Relaxed structures from a DFT study of Au on In's site in InAs (F-43m)

They can include metastable forms and reference structures, such as a clean host or a free molecule. Learned potentials proposed many of the starting structures, and made any amorphous part.

A periodic cell (As27AuIn26, charge +2), relaxed in DD-RSH-CAM:
54
Lattice="9.1235 0 -9.1235 0 9.1235 -9.1235 9.1235 9.1235 0" pbc="T T T"
As 16.749 16.848 -16.779
As 10.644 10.457 -16.722
As 13.685 13.674 -16.742
In 9.129 6.154 -15.221
In 9.132 12.104 -15.212
As 10.649 7.593 -13.657
As 7.595 10.631 -13.659
As 13.68 10.68 -13.689
As 10.629 13.674 -13.681
As 16.728 13.673 -13.7
As 13.676 16.673 -13.691
In 12.137 12.168 -12.151
In 15.212 15.187 -12.155
In 9.114 9.112 -12.146
As 13.633 7.586 -10.666
As 16.7 10.445 -10.673
As 4.588 10.63 -10.65
As 10.621 4.484 -10.632
As 7.605 7.569 -10.641
As 10.62 10.644 -10.641
As 7.602 13.725 -10.646
As 13.67 13.67 -10.638
As 10.59 16.849 -10.621
Au 9.116 0.088 -9.13
In 9.117 6.046 -9.131
In 15.204 6.148 -9.146
In 3.021 6.154 -9.109
In 6.102 9.113 -9.131
In 12.126 9.111 -9.136
In 3.032 12.104 -9.12
In 15.207 12.1 -9.12
In 9.108 12.19 -9.137
As 7.617 4.484 -7.624
As 4.591 7.593 -7.597
As 10.624 7.569 -7.62
As 7.604 10.645 -7.624
As 13.636 10.627 -7.612
As 10.616 13.722 -7.627
In 6.043 0.056 -6.056
In 6.09 6.032 -6.109
In 12.143 6.064 -6.103
In 9.11 9.113 -6.119
In 6.093 12.17 -6.109
In 12.139 12.209 -6.107
In 3.09 9.102 -6.033
As 4.55 4.545 -4.573
As 7.58 7.585 -4.612
As 10.634 10.63 -4.611
In 3.064 0.059 -3.08
In 6.012 9.081 -3.112
In 6.087 3.082 -3.036
In 3.015 6.033 -3.035
In 9.107 6.147 -3.047
In 9.118 12.103 -3.043

A periodic cell (As27AuIn26, charge +1, net moment 1 μB), relaxed in DD-RSH-CAM:
54
Lattice="9.1235 0 -9.1235 0 9.1235 -9.1235 9.1235 9.1235 0" pbc="T T T"
In 12.149 12.147 -18.207
As 16.784 16.782 -16.781
As 10.615 10.533 -16.745
As 13.694 13.695 -16.722
In 9.141 6.125 -15.207
In 12.176 9.155 -15.188
In 9.164 12.15 -15.215
In 15.211 12.177 -15.205
As 10.662 7.605 -13.669
As 7.623 10.649 -13.672
As 13.69 10.662 -13.678
As 10.651 13.694 -13.675
As 16.728 13.691 -13.683
As 13.688 16.728 -13.681
In 6.09 6.095 -12.152
In 12.165 6.076 -12.15
In 9.134 9.124 -12.152
In 15.198 9.144 -12.176
In 12.165 12.176 -12.156
In 9.115 3.028 -12.142
As 13.682 7.604 -10.65
As 10.644 4.533 -10.626
As 7.612 7.6 -10.633
As 16.757 10.528 -10.619
As 4.57 10.646 -10.621
As 10.645 10.65 -10.638
As 7.608 13.693 -10.64
As 13.685 13.69 -10.637
As 10.581 16.781 -10.594
Au 9.132 0.048 -9.115
In 6.107 3.025 -9.128
In 3.03 6.129 -9.101
In 9.127 6.076 -9.118
In 15.222 6.121 -9.129
In 6.093 9.124 -9.11
In 12.161 9.123 -9.128
In 9.126 12.178 -9.118
As 7.619 4.532 -7.6
As 4.573 7.607 -7.583
As 10.641 7.601 -7.605
As 13.678 10.643 -7.61
As 7.607 10.65 -7.599
As 10.646 13.692 -7.598
In 6.102 0.051 -6.087
In 3.048 3.064 -6.076
In 6.092 6.076 -6.083
In 12.164 6.094 -6.084
In 9.119 9.123 -6.085
As 4.569 4.558 -4.553
As 7.594 7.602 -4.567
As 10.636 10.646 -4.569
In 3.033 0.052 -3.023
In 6.089 3.058 -3.031
In 9.12 6.117 -3.033

A periodic cell (As27AuIn26, charge -1, net moment 1 μB), relaxed in DD-RSH-CAM:
54
Lattice="9.1235 0 -9.1235 0 9.1235 -9.1235 9.1235 9.1235 0" pbc="T T T"
In 12.127 12.152 -18.191
In 15.229 15.216 -18.229
As 10.573 10.583 -16.789
As 16.806 16.73 -16.795
As 13.684 13.691 -16.727
In 6.137 9.121 -15.255
In 12.128 9.188 -15.238
In 9.175 12.155 -15.238
In 15.19 12.17 -15.192
In 12.171 15.213 -15.201
In 18.236 15.213 -15.218
As 10.654 7.603 -13.702
As 7.617 10.649 -13.701
As 13.684 10.626 -13.685
As 10.645 13.691 -13.687
As 16.72 13.694 -13.685
As 13.683 16.756 -13.687
In 6.075 6.094 -12.169
In 12.164 6.096 -12.156
In 9.131 9.12 -12.176
In 6.077 12.151 -12.167
In 12.178 12.171 -12.178
In 15.244 9.186 -12.13
In 18.195 12.159 -12.134
In 9.14 15.213 -12.147
As 13.71 7.604 -10.65
As 7.597 13.672 -10.65
As 10.647 4.55 -10.647
As 7.604 7.606 -10.641
As 4.542 10.648 -10.627
As 10.651 10.643 -10.649
As 16.793 10.59 -10.585
As 13.683 13.694 -10.646
As 10.568 16.731 -10.571
In 15.24 12.156 -9.176
Au 9.121 0.009 -9.124
In 9.123 6.069 -9.123
In 6.068 9.12 -9.114
In 12.18 9.118 -9.129
In 9.125 12.164 -9.121
In 12.145 15.217 -9.133
As 7.598 4.551 -7.599
As 4.54 7.605 -7.592
As 10.641 7.605 -7.606
As 7.596 10.643 -7.596
As 13.706 10.647 -7.619
As 10.654 13.67 -7.591
In 3.053 3.026 -6.074
In 6.087 6.096 -6.084
In 9.117 9.119 -6.068
As 4.563 4.563 -4.559
As 7.596 7.603 -4.541
As 10.629 10.65 -4.545
In 2.988 -0.001 -2.989

A periodic cell (As27AuIn26, charge -2), relaxed in DD-RSH-CAM with forces of up to 0.14 eV/Å left:
54
Lattice="9.1235 0 -9.1235 0 9.1235 -9.1235 9.1235 9.1235 0" pbc="T T T"
In 12.115 12.113 -18.211
In 15.226 15.233 -18.191
As 10.541 10.558 -16.831
As 13.665 13.66 -16.752
As 16.76 16.784 -16.776
In 12.103 9.177 -15.27
In 9.16 12.112 -15.258
In 15.175 12.16 -15.199
In 12.157 15.169 -15.211
In 18.177 15.23 -15.243
In 15.212 18.192 -15.226
As 10.629 7.597 -13.72
As 7.582 10.642 -13.706
As 13.67 10.601 -13.701
As 10.615 13.661 -13.704
As 16.727 13.661 -13.689
As 13.674 16.695 -13.692
In 12.152 6.106 -12.165
In 9.114 9.123 -12.19
In 12.171 12.16 -12.197
In 15.199 15.176 -12.174
In 15.241 9.184 -12.127
In 18.193 12.119 -12.133
In 9.178 15.234 -12.14
In 12.14 18.19 -12.15
As 10.644 4.541 -10.662
As 7.596 7.591 -10.653
As 4.543 10.642 -10.664
As 10.637 10.64 -10.653
As 13.7 7.6 -10.645
As 16.799 10.567 -10.57
As 7.598 13.71 -10.647
As 13.681 13.661 -10.646
As 10.587 16.786 -10.601
In 15.235 12.121 -9.177
In 12.13 15.231 -9.194
In 9.118 6.052 -9.13
In 6.059 9.122 -9.132
In 12.174 9.122 -9.125
In 9.118 12.182 -9.128
Au 9.102 18.202 -9.131
As 7.585 4.541 -7.603
As 4.531 7.596 -7.617
As 10.636 7.59 -7.609
As 7.595 10.638 -7.608
As 13.689 10.645 -7.598
As 10.638 13.708 -7.611
In 6.084 6.106 -6.093
In 9.121 9.121 -6.069
In 12.152 12.175 -6.093
As 4.556 4.574 -4.567
As 10.649 10.643 -4.554
As 7.601 7.601 -4.543
In 6.085 3.053 -3.038

A periodic cell (As27AuIn26, net moment 2 μB), relaxed in HSE06 with forces of up to 0.12 eV/Å left:
54
Lattice="9.1235 0 -9.1235 0 9.1235 -9.1235 9.1235 9.1235 0" pbc="T T T"
In 12.149 12.122 -18.211
As 16.765 16.804 -16.775
As 10.628 10.538 -16.738
As 13.692 13.687 -16.735
In 9.12 6.132 -15.217
In 12.179 9.141 -15.191
In 9.162 12.124 -15.219
In 15.209 12.174 -15.208
In 12.162 15.194 -15.21
As 10.656 7.604 -13.673
As 7.609 10.649 -13.672
As 13.686 10.661 -13.684
As 10.638 13.687 -13.678
As 16.735 13.685 -13.688
As 13.686 16.711 -13.684
In 6.088 6.072 -12.155
In 12.15 6.062 -12.151
In 9.125 9.12 -12.157
In 15.185 9.127 -12.186
In 12.162 12.174 -12.16
As 13.67 7.598 -10.655
As 10.64 4.517 -10.633
As 7.609 7.589 -10.636
As 16.734 10.53 -10.639
As 4.573 10.647 -10.637
As 10.639 10.65 -10.64
As 7.606 13.711 -10.642
As 13.681 13.684 -10.631
As 10.592 16.803 -10.607
Au 9.126 0.077 -9.122
In 3.024 6.133 -9.121
In 9.125 6.056 -9.121
In 15.219 6.126 -9.12
In 6.09 9.12 -9.12
In 12.157 9.118 -9.126
In 15.226 12.122 -9.136
In 9.122 12.183 -9.124
As 7.615 4.517 -7.605
As 4.574 7.603 -7.59
As 10.639 7.589 -7.607
As 7.606 10.65 -7.606
As 13.669 10.644 -7.604
As 10.637 13.711 -7.606
In 6.085 0.03 -6.079
In 3.035 3.068 -6.087
In 6.096 6.062 -6.096
In 9.121 9.118 -6.089
As 4.562 4.563 -4.56
As 7.592 7.598 -4.576
As 10.642 10.646 -4.577
In 3.042 0.03 -3.038
In 6.091 3.062 -3.032
In 9.131 6.124 -3.032
In 9.106 12.124 -3.023

A periodic cell (As27AuIn26), relaxed in HSE06 with forces of up to 0.26 eV/Å left:
54
Lattice="9.1235 0 -9.1235 0 9.1235 -9.1235 9.1235 9.1235 0" pbc="T T T"
In 12.134 12.165 -18.186
As 10.574 10.568 -16.781
As 16.842 16.707 -16.814
As 13.689 13.705 -16.721
In 12.135 9.174 -15.227
In 9.183 12.171 -15.226
In 15.193 12.172 -15.196
As 10.659 7.598 -13.688
As 7.636 10.644 -13.693
As 13.683 10.631 -13.686
As 10.656 13.704 -13.679
As 16.711 13.705 -13.691
As 13.683 16.772 -13.686
In 6.076 6.106 -12.166
In 12.163 6.081 -12.154
In 9.138 9.114 -12.161
In 12.178 12.171 -12.173
In 15.235 9.175 -12.141
In 18.185 12.175 -12.146
As 13.699 7.602 -10.655
As 7.588 13.66 -10.659
As 13.68 13.706 -10.651
As 10.644 4.533 -10.646
As 7.611 7.598 -10.634
As 4.545 10.64 -10.608
As 16.793 10.577 -10.594
As 10.647 10.65 -10.646
As 10.537 16.708 -10.546
In 15.235 12.169 -9.184
Au 9.119 0.05 -9.129
In 3.023 6.096 -9.109
In 9.125 6.058 -9.122
In 6.083 9.114 -9.108
In 12.165 9.113 -9.136
In 9.124 12.174 -9.122
As 7.601 4.534 -7.601
As 4.551 7.602 -7.589
As 10.636 7.597 -7.611
As 13.704 10.637 -7.638
As 7.6 10.651 -7.599
As 10.662 13.656 -7.583
In 6.152 0.038 -6.143
In 3.057 3.021 -6.072
In 0.013 6.088 -6.086
In 6.087 6.08 -6.088
In 12.17 6.103 -6.079
In 9.111 9.114 -6.083
As 4.561 4.551 -4.561
As 7.589 7.599 -4.555
As 10.61 10.643 -4.55
In 2.974 0.039 -2.976
In 6.07 3.024 -3.048
In 9.114 6.09 -3.032
In 6.105 6.098 -0.007

A periodic cell (As27AuIn26, net moment 2 μB), relaxed in DD-RSH-CAM with forces of up to 0.13 eV/Å left:
54
Lattice="9.1235 0 -9.1235 0 9.1235 -9.1235 9.1235 9.1235 0" pbc="T T T"
In 12.129 12.125 -18.215
As 16.766 16.78 -16.765
As 10.606 10.541 -16.746
As 13.678 13.681 -16.739
In 9.139 6.114 -15.207
In 12.158 9.157 -15.202
In 9.157 12.13 -15.227
In 15.198 12.17 -15.215
In 12.162 15.196 -15.211
As 10.659 7.604 -13.67
As 7.608 10.652 -13.671
As 13.678 10.656 -13.691
As 10.635 13.687 -13.686
As 16.721 13.685 -13.691
As 13.678 16.722 -13.687
In 6.08 6.085 -12.16
In 9.126 9.121 -12.158
In 15.196 9.145 -12.187
In 12.161 12.173 -12.168
In 12.168 6.076 -12.148
As 13.692 7.601 -10.651
As 10.638 4.538 -10.634
As 7.598 7.599 -10.641
As 16.738 10.542 -10.643
As 4.556 10.648 -10.641
As 10.65 10.641 -10.64
As 7.607 13.697 -10.637
As 13.679 13.687 -10.638
As 10.583 16.78 -10.615
Au 9.106 0.046 -9.123
In 3.018 6.122 -9.117
In 9.126 6.08 -9.123
In 15.224 6.111 -9.115
In 6.073 9.121 -9.123
In 12.179 9.121 -9.124
In 15.237 12.14 -9.141
In 9.124 12.167 -9.124
As 7.617 4.539 -7.609
As 4.558 7.605 -7.592
As 10.649 7.6 -7.609
As 7.597 10.642 -7.608
As 13.691 10.647 -7.603
As 10.64 13.692 -7.605
In 6.099 0.026 -6.078
In 3.053 3.057 -6.085
In 6.09 6.076 -6.095
In 9.124 9.12 -6.091
As 4.567 4.564 -4.559
As 7.595 7.603 -4.575
As 10.641 10.648 -4.577
In 3.025 0.026 -3.033
In 6.085 3.055 -3.029
In 9.123 6.109 -3.038
In 9.115 12.142 -3.026

A periodic cell (As27AuIn26), relaxed in DD-RSH-CAM with forces of up to 0.18 eV/Å left:
54
Lattice="9.1235 0 -9.1235 0 9.1235 -9.1235 9.1235 9.1235 0" pbc="T T T"
In 12.127 12.162 -18.185
As 10.558 10.564 -16.795
As 16.84 16.7 -16.807
As 13.684 13.701 -16.725
In 12.127 9.182 -15.234
In 9.184 12.169 -15.231
In 15.19 12.174 -15.197
As 10.66 7.6 -13.69
As 7.633 10.645 -13.695
As 13.682 10.629 -13.688
As 10.655 13.701 -13.685
As 16.71 13.701 -13.688
As 13.682 16.771 -13.687
In 6.075 6.106 -12.167
In 12.165 6.087 -12.153
In 9.137 9.117 -12.164
In 12.178 12.173 -12.174
In 15.24 9.185 -12.139
In 18.18 12.175 -12.144
As 13.703 7.607 -10.654
As 7.589 13.662 -10.658
As 13.681 13.703 -10.65
As 10.646 4.536 -10.649
As 7.609 7.6 -10.636
As 4.542 10.641 -10.613
As 16.804 10.579 -10.588
As 10.649 10.65 -10.646
As 10.538 16.703 -10.556
In 15.239 12.167 -9.188
In 3.02 6.098 -9.119
In 9.124 6.061 -9.124
In 6.077 9.117 -9.111
In 12.169 9.117 -9.135
Au 18.234 9.143 -9.133
In 9.125 12.173 -9.122
In 6.104 15.222 -9.124
As 7.599 4.536 -7.6
As 4.545 7.604 -7.591
As 10.637 7.6 -7.612
As 13.707 10.64 -7.635
As 7.597 10.65 -7.601
As 10.661 13.66 -7.585
In 6.154 0.03 -6.145
In 3.056 3.025 -6.073
In 0.006 6.087 -6.082
In 6.084 6.086 -6.09
In 12.17 6.104 -6.082
In 9.111 9.118 -6.083
As 4.562 4.554 -4.561
As 7.588 7.602 -4.556
As 10.612 10.645 -4.55
In 2.97 0.032 -2.977
In 6.07 3.027 -3.047
In 9.115 6.089 -3.038
